hexagonal GeSb2Te4 [R-3m] by r2SCAN+rVV10 → exfoliation energy 20.3 meV/Å², exfoliation energy without the dispersion term 4.99 meV/Å²
PbBi2Nb2O9 [Cmc21] by r²SCAN → shear modulus 42 GPa, Young's modulus 104 GPa
D88 Zr5Si3, point defect O_i by r²SCAN → binding energy of one added O atom 5.80 eV, volume that one added O atom takes up -4.6 Å³, change of the cell's net moment with one O atom added 0.00 μB
YRu3Si2 [P6/mmm] by r²SCAN → bulk modulus 195 GPa
Li2SnTeO6(100) surface [Pnn2] by HSE06, as a correction to r2SCAN+rVV10 → ionisation energy by HSE06 at the most stable face 9.17 eV, electron affinity by HSE06 4.62 eV
SbSe2 [C2/m] by r2SCAN+rVV10 → volume 27.5 Å³/atom
Y2Mo4O15 [P21/c], (011) surface by r²SCAN → surface energy 0.53 J/m2
Nb [Im-3m], (321) surface by r²SCAN → surface energy 2.42 J/m2; vs measured: Nb (Im-3m): mean surface energy 2.21 J/m² (at melting point, in vacuum, zero creep)
GdAuIn [P-62m] by r²SCAN → shear modulus 36 GPa, Young's modulus 96 GPa
pyrite-type NiS2 by r²SCAN → shear modulus 70 GPa, Young's modulus 168 GPa
AgTe3 [Im-3m] by r2SCAN+rVV10 → volume 28.0 Å³/atom; vs measured: AgTe3 (R3m): volume 28.44 Å³/atom (diffraction)
K2Ca2Si2O7 [C2/m] by HSE → theoretical band gap 5.26 eV
Gd2Ni7(10-14) surface [R-3m] by r²SCAN → surface energy 1.91 J/m2
BaGa2GeS6 [P3] by HSE → theoretical band gap 3.26 eV; vs measured: BaGa2GeS6 (trigonal, R3): band gap 3.26 eV
HgInAsSe(11-20) surface [R3m] by r²SCAN → surface energy 0.36 J/m2
Sr2CuO2Cl [R-3m] by r²SCAN → electronic permittivity by r2SCAN 3.50
ordered Sr1.875Ca0.125In2O5 [P1] by r2SCANh → theoretical band gap 2.21 eV
PtAuAsS2(130) surface [Cmc21] by r²SCAN → surface energy 0.51 J/m2
NbNi3 [Pmmn], (021) surface, no spin by r²SCAN → work function 4.65 eV
SrSeO3(001) surface [P21/m] by band alignment (HSE06, as a correction to r2SCAN+rVV10) (remark: about 0.4 eV more on a face of like energy) → limiting barrier from CdTe by HSE06 0.69 eV, barrier for holes from CdTe by HSE06 at the most stable face 0.69 eV
ErNiAl [P-62m] by r²SCAN → bulk modulus 105 GPa
Zr3Pd3Al2 [P63/mcm] by r²SCAN → theoretical band gap 0.00 eV
ordered PbZr0.5Ti0.5O3 [P4mm] by HSE → theoretical least direct gap 3.91 eV
HfAuAl [P-6m2] by r²SCAN → elongation of the equilibrium shape 1, flatness of the equilibrium shape 1.165, share of the equilibrium shape on its main form of face 52 %, mean surface energy of the equilibrium shape 1.80 J/m², formation energy of a 5 nm particle -0.344 eV per atom, sphericity of the equilibrium shape 0.96
CuAl8 [I4/mmm] by r²SCAN → bulk modulus 100 GPa
ZrAuGa2(100) surface [P4/mmm] by r²SCAN → surface energy 1.48 J/m2
U6Ni3Cu3Sb8 [C2] by r²SCAN → elongation of the equilibrium shape 1.1, flatness of the equilibrium shape 1, mean surface energy of the equilibrium shape 1.159 J/m², formation energy of a 5 nm particle -0.377 eV per atom, sphericity of the equilibrium shape 0.96
Zr2Zn3Al [Pmm2] by RPBE → adsorption energy of C by RPBE 1.19 eV
LiBS2(110) surface [I-42d] by r2SCAN+rVV10 → semilocal electron affinity 2.99 eV, semilocal ionisation energy 5.71 eV
Zn2SiO4 [I-42d] by HSE → theoretical band gap 4.79 eV; vs measured: Zn2SiO4 (willemite, R-3): band gap 5.4 eV
Ti3ON(131) surface [C2/m], slab: large by BEEF-vdW, on RPBE's structures → adsorption energy of H by BEEF-vdW -0.63 eV
DyTiGe [P4/nmm] by r²SCAN → density 7.49 g/cm³, energy above competing phases -51 meV/atom, states at Fermi level 0.37 per eV per atom